DFT results

Compound & Space group & System & Theory & Result & measured \\
\hline
tetragonal InGa2N3 & I-4m2 & ε_biax = -1% in the (001) plane & DFT-PBEsol & lattice constant a 3.250 Å; lattice constant c 14.23 Å; density 6.546 g/cm³; mean distance to the nearest neighbour 1.984 Å; shortest distance from N to its first shell of neighbours 1.953 Å; longest distance from N to its first shell of neighbours 2.129 Å & - \\
tetragonal AlGa & P4/mmm & - & DFT-PBE & lattice constant a 2.976 Å; lattice constant c 3.963 Å; density 4.574 g/cm³; mean distance to the nearest neighbour 2.891 Å; shortest distance from Ga to its first shell of neighbours 2.891 Å; longest distance from Ga to its first shell of neighbours 2.976 Å & - \\
monoclinic NbReSi4 & C2/m & - & DFT-PBE & lattice constant a 8.559 Å; lattice constant b 3.229 Å; lattice constant c 6.506 Å; density 7.810 g/cm³; mean distance to the nearest neighbour 2.633 Å; β of the conventional cell 112.2 ° & - \\
orthorhombic IrNiGeSi & Pmc21 & - & DFT-r2SCAN & lattice constant a 3.416 Å; lattice constant b 5.971 Å; lattice constant c 5.409 Å; density 10.58 g/cm³; mean distance to the nearest neighbour 2.364 Å; shortest distance from Ge to its first shell of neighbours 2.356 Å & - \\
AgPdCrF6 & P-31c & - & PBE+U & lattice constant a 5.661 Å; lattice constant c 8.997 Å & - \\
rhombohedral AsAlO3 & R3m & pressure: 6 GPa & DFT-PBE & lattice constant a 5.292 Å; lattice constant c 6.842 Å; density 4.500 g/cm³; mean distance to the nearest neighbour 1.844 Å; shortest distance from O to its first shell of neighbours 1.838 Å; longest distance from O to its first shell of neighbours 2.018 Å & - \\
tetragonal CsCeO2 & P4/mmm & - & DFT (LDA) & lattice constant a 4.379 Å; lattice constant c 4.433 Å; density 5.960 g/cm³; mean distance to the nearest neighbour 2.421 Å; shortest distance from Ce to its first shell of neighbours 2.189 Å; longest distance from Ce to its first shell of neighbours 2.189 Å & - \\
rhombohedral GeSc2Se2Te2 & R3m & ε_biax = +3% in the (0001) plane & rVV10 & lattice constant a 4.111 Å; lattice constant c 40.51 Å; density 4.838 g/cm³; mean distance to the nearest neighbour 2.805 Å; shortest distance from Ge to its first shell of neighbours 2.810 Å; longest distance from Ge to its first shell of neighbours 2.810 Å & - \\
beta-Ge3N4 & P63/m & +1% biaxial strain in the (0001) plane & DFT-PBEsol & lattice constant a 8.175 Å; lattice constant c 3.084 Å; density 5.098 g/cm³; mean distance to the nearest neighbour 1.853 Å; shortest distance from N to its first shell of neighbours 1.853 Å; longest distance from N to its first shell of neighbours 1.870 Å & unstrained Ge3N4 (P63/m): a = 8.032 Å (powder diffraction); unstrained Ge3N4 (hexagonal): density = 5.25 g/cm³ (powder, 298 K) \\
LuSi2TaO8 & I-4 & -1.2% biaxial strain in the (001) plane & DFT-PBE & lattice constant a 4.686 Å; lattice constant c 10.72 Å; density 7.617 g/cm³; mean distance to the nearest neighbour 1.735 Å; shortest distance from O to its first shell of neighbours 1.657 Å; longest distance from O to its first shell of neighbours 1.662 Å & - \\
monoclinic Y3Sc2AlN6 & Cm & - & DFT-r2SCAN & lattice constant a 14.65 Å; lattice constant b 3.259 Å; lattice constant c 6.532 Å; density 5.098 g/cm³; mean distance to the nearest neighbour 2.217 Å; β of the conventional cell 102.4 ° & - \\
monoclinic Al2TaNbS8 & C2 & ε_biax = +3% in the (001) plane & DFT-PBEsol & lattice constant a 7.938 Å; lattice constant b 10.23 Å; lattice constant c 7.577 Å; density 3.152 g/cm³; mean distance to the nearest neighbour 2.271 Å; shortest distance from Nb to its first shell of neighbours 2.280 Å & - \\
monoclinic ScLuAl2O6 & P21/c & - & DFT-r2SCAN & lattice constant a 8.313 Å; lattice constant b 5.164 Å; lattice constant c 5.185 Å; density 5.526 g/cm³; mean distance to the nearest neighbour 1.843 Å; β of the conventional cell 92.97 ° & - \\
NbWN2Cl2 & Cm & -1.2% biaxial strain in the (100) plane & PBE+D3(BJ) & lattice constant a 11.15 Å; lattice constant b 3.039 Å; lattice constant c 5.270 Å; density 7.075 g/cm³; mean distance to the nearest neighbour 2.175 Å; shortest distance from W to its first shell of neighbours 1.981 Å & - \\
orthorhombic ZrTaTi2Si4 & Pmmm & pressure: 4 GPa & DFT-PBEsol & lattice constant a 3.613 Å; lattice constant b 4.373 Å; lattice constant c 7.551 Å; density 6.686 g/cm³; mean distance to the nearest neighbour 2.597 Å; shortest distance from Si to its first shell of neighbours 2.580 Å & - \\
orthorhombic Hf3Ni2Si3 & Cmcm & - & DFT-PBE & lattice constant a 3.848 Å; lattice constant b 9.868 Å; lattice constant c 12.93 Å; density 9.971 g/cm³; mean distance to the nearest neighbour 2.460 Å; shortest distance from Si to its first shell of neighbours 2.283 Å & a = 3.831, b = 9.862, c = 13.003 Å (diffraction, on the paper's own axes), density = 9.97 g/cm³ (orthorhombic, X-ray density, X-ray diffraction) \\
orthorhombic Hf3Fe2Ge3 & Cmcm & - & DFT-PBE & lattice constant a 3.900 Å; lattice constant b 10.13 Å; lattice constant c 13.12 Å & - \\
orthorhombic ScNbH2 & Pmmm & under uniaxial strain of +0.8% in the [100] direction & DFT-PBE & lattice constant a 3.093 Å; lattice constant b 3.086 Å; lattice constant c 4.905 Å; density 4.962 g/cm³; mean distance to the nearest neighbour 1.952 Å; shortest distance from Nb to its first shell of neighbours 1.931 Å & - \\
SnNiC2O6 & R-3 & - & PBE+U & lattice constant a 4.912 Å; lattice constant c 16.78 Å & - \\
monoclinic scandium aluminate & C2/m & ε_biax = -2.25% in the (001) plane & DFT-PBE & lattice constant a 10.78 Å; lattice constant b 2.957 Å; lattice constant c 6.686 Å; density 3.849 g/cm³; mean distance to the nearest neighbour 1.912 Å; shortest distance from Al to its first shell of neighbours 1.795 Å & unstrained ScAlO3 (perovskite, Pnma): density = 4.28 g/cm³ \\
monoclinic Hf5Nb3N8 & P2/m & under uniaxial strain of -1.5% in the [100] direction & DFT-PBE & lattice constant a 6.331 Å; lattice constant b 4.492 Å; lattice constant c 7.094 Å; density 11.78 g/cm³; mean distance to the nearest neighbour 2.209 Å; shortest distance from N to its first shell of neighbours 2.180 Å & - \\
Si2GeO6 & C222 & +0.75% biaxial strain in the (001) plane & DFT-PBEsol & lattice constant a 5.181 Å; lattice constant b 9.115 Å; lattice constant c 5.616 Å; density 2.814 g/cm³; mean distance to the nearest neighbour 1.632 Å; shortest distance from Ge to its first shell of neighbours 1.733 Å & - \\
Ho4NiGa12 & Im-3m & - & DFT-PBE & lattice constant a 8.571 Å & - \\
cubic Pr4NiCd & F-43m & - & DFT-PBE & lattice constant a 14.05 Å & a = 13.902 Å (Guinier powder X-ray diffraction) \\
tetragonal MgCo4Ge6 & I-42m & - & DFT-PBE & lattice constant a 6.161 Å; lattice constant c 8.715 Å & - \\
rhombohedral ScInGa2O6 & R3 & ε_biax = +1.5% in the (0001) plane & DFT-r2SCAN & lattice constant a 5.304 Å; lattice constant c 13.63 Å; density 5.930 g/cm³; mean distance to the nearest neighbour 1.987 Å; shortest distance from In to its first shell of neighbours 2.131 Å; longest distance from In to its first shell of neighbours 2.264 Å & - \\
MnCo7 & P4/mmm & +3% biaxial strain in the (001) plane & DFT-PBEsol & lattice constant a 5.769 Å; lattice constant c 2.628 Å; density 8.876 g/cm³; mean distance to the nearest neighbour 2.422 Å; shortest distance from Co to its first shell of neighbours 2.418 Å; longest distance from Co to its first shell of neighbours 2.435 Å & - \\
Cu2CoSnSe4 & Fmm2 & - & DFT (LDA) & lattice constant a 7.848 Å; lattice constant b 7.861 Å; lattice constant c 10.90 Å; density 6.129 g/cm³; mean distance to the nearest neighbour 2.329 Å; shortest distance from Cu to its first shell of neighbours 2.352 Å & Cu2CoSnSe4 (tetragonal, I-42m): density = 5.66 g/cm³ (calculated from X-ray cell) \\
orthorhombic NiCu3Al4 & Pmmm & under uniaxial strain of +3.6% in the [100] direction & DFT-PBEsol & lattice constant a 2.997 Å; lattice constant b 4.098 Å; lattice constant c 8.202 Å; density 5.890 g/cm³; mean distance to the nearest neighbour 2.516 Å; shortest distance from Al to its first shell of neighbours 2.486 Å & - \\
monoclinic K2Mn2O3 & P21/c & ε_biax = -2.25% in the (100) plane & DFT-PBE & lattice constant a 6.146 Å; lattice constant b 6.308 Å; lattice constant c 6.403 Å; density 3.450 g/cm³; mean distance to the nearest neighbour 2.213 Å; shortest distance from O to its first shell of neighbours 2.014 Å & - \\
tetragonal IrAl2 & P4/mmm & - & DFT-PBEsol & lattice constant a 4.253 Å; lattice constant c 2.796 Å; density 8.082 g/cm³; mean distance to the nearest neighbour 2.545 Å & - \\
orthorhombic VWN2 & Imm2 & under uniaxial strain of -2% in the [100] direction & DFT-r2SCAN & lattice constant a 2.761 Å; lattice constant b 5.523 Å; lattice constant c 4.883 Å; density 11.72 g/cm³; mean distance to the nearest neighbour 2.116 Å; shortest distance from N to its first shell of neighbours 2.115 Å & - \\